SrPdSi in P213 by DFT (PBEsol) -> volume 22.6 Å³ per atom
AlPd6 in R-3 by SevenNet-0 (machine-learned potential) -> volume 15.2 Å³ per atom
Al2SiO5 in Cmcm by DFT (PBEsol) -> volume 9.3 Å³ per atom [expt.: Al2SiO5 (P-1): volume 9.19 Å³/atom (diffraction)]
PdTa4 in P-1 by SOGGA -> volume 17.0 Å³ per atom
GaZn2La3 in Cmmm by PET-OMAD-S (machine-learned potential) (remark: doubtful: it relaxed to a cell whose proportions differ from the given one's by over 8%) -> volume 24.9 Å³ per atom
Bi2BaO4 in C2/m by MACE-MPA-0+D3(BJ) (machine-learned potential) -> volume 19.6 Å³ per atom
Y5PtAu4 in P4/mmm by DFT (PBEsol) -> volume 22.0 Å³ per atom
ZnLiNaO2 in C2/m by DFT (r2SCAN) -> volume 11.5 Å³ per atom
SnSc2GeSb2Te8 in Pm by rev-vdW-DF2 -> volume 30.6 Å³ per atom
GaScY in Pnma by PET-MAD-S 1.6 (machine-learned potential) -> volume 24.1 Å³ per atom
ZnCu2IrSc4 in R-3m by DFT (r2SCAN) -> volume 17.2 Å³ per atom
V2Te3 in R-3 by HISS (remark: not the ground state; doubtful) -> volume 26.3 Å³ per atom
Sc2Rh4ZnSn in R-3m by DFT (r2SCAN) -> volume 15.5 Å³ per atom
CaBa4F10 in I4/m by DFT (r2SCAN) -> volume 18.4 Å³ per atom
RuN2 in Pnnm by DFT (PBEsol) -> volume 8.8 Å³ per atom
Pd3Co2Fe in Cm by DFT (PBEsol) -> volume 12.9 Å³ per atom